DFT results

At the EAM (force field) level, Co2Pt2PdNi in C2/m (at 1.5 GPa) shows a volume of 13 Å³/atom.
According to r²SCAN, antiperovskite Mn3GaC (without spin polarization) has a density of states within about 0.4 eV of the Fermi level of 1.398 states/eV per atom.
At the LDA level, HfNbO4 in R-3m shows a density of states within about 0.2 eV of the Fermi level of 0.960 states/eV per atom.
At the r²SCAN level, Al4NPAs2 in Cm shows a mean electron effective mass of 0.18 m_e.
According to r²SCAN, Cu2ZnSnS3Se in P1 (+2.4% strain applied along the [010] axis) has an energy relative to the unstrained cell of 1.969 meV/atom and a uniaxial stress, positive in tension of 1.282 GPa.
At the PBE0@PBE level, HgF2 in Fm-3m (at 10 GPa) shows a calculated smallest direct gap of 3.739 eV.
According to LDA, PbSnTe2 in R-3m has a volume of 32 Å³/atom.
At the PBE+U level, Ba2SrCr3O9 in P1 shows a formation energy of -2.6 eV/atom.
At the GW (G0W0@PBE) level, K3Li3PAs in R3m shows a calculated smallest direct gap of 1.962 eV.
At the HSE06 level, Cs2GeCl3I3 in R3m shows a calculated smallest direct gap of 1.094 eV.
According to GGA-PBE, a sheet of GeS2 (-0.8% biaxial strain in its plane) has a mean distance to the nearest neighbour of 2.257 Å, a height between the outermost atoms of 2.872 Å, a shortest distance from S to its first shell of neighbours of 2.257 Å and a longest distance from S to its first shell of neighbours of 2.257 Å.
At the GFN1-xTB (tight binding) level, W4SeS7 in Cm (-0.8% isotropic strain within the (100) plane) shows a volume of 17 Å³/atom.
At the MACE-MPA-0 (machine-learned potential) level, Mg2GeO2S2 in Cm shows a lowest optical phonon at the zone centre (negative if imaginary) of 31.04 cm⁻¹.
At the r²SCAN level, a sheet of PbHgSe2 shows a lowest optical phonon at the zone centre (negative if imaginary) of 11.14 cm⁻¹.
According to LDA, WS2 (tungsten disulfide) in P63/mmc (+2.4% isotropic strain within the (0001) plane) (remark: without LO-TO splitting) has a highest zone-center phonon frequency of 433 cm-1. Experiment gives WS2 (P63/mmc) a highest zone-centre phonon of 438 cm⁻¹ (at 300 K, by infrared reflectance, on a pressed pellet).
At the GGA-PBEsol level, CsLiMoO4 (cesium lithium molybdate) in F-43m shows a lowest optical phonon at the zone centre (negative if imaginary) of -82.03 cm⁻¹, a mean electronic relative permittivity of 2.573, a long-wavelength refractive index (mean over directions) of 1.604 and a birefringence (extraordinary less ordinary index) of 0.000. Measurements on it find an electronic permittivity of 2.468 (cubic, point group -43m, single crystal, prism coupling with Sellmeier fit).
According to GGA-PBEsol, Ba2ScTaO6 in Pmm2 (-1.5% strain applied along the [100] axis) has a volume of 14 Å³/atom.
At the SevenNet-0 (machine-learned potential) level, Sr4Bi2O in I4/mmm shows a formation energy of -1.5 eV/atom.
At the PBE+D3(BJ) level, AsScSeTe2 in R3m shows a lowest optical phonon at the zone centre (negative if imaginary) of 49.63 cm⁻¹.
According to PBE+D3(BJ), cubic sodium selenoantimonate (-2.4% isotropic strain within the (001) plane) has a volume of 24 Å³/atom. In experiments on unstrained Na3SbSe4 (I-43m), the volume is 26.38 Å³/atom (diffraction).
At the r²SCAN level, wurtzite AlN in P63mc (+1.5% biaxial strain in the (0001) plane) shows a strain normal to the (0001) plane of -0.852 %.
At the PET-OMat-S (machine-learned potential) level, CoRu in Cmme shows a volume of 13 Å³/atom.
According to PBE+U, La2VFeO6 in P21/c has a largest spin moment on one atom of 4.260 μB.
According to r2SCAN+D3(BJ), Ca3Ga2O5Cl2 in I4/mmm has a calculated smallest direct gap of 4.075 eV.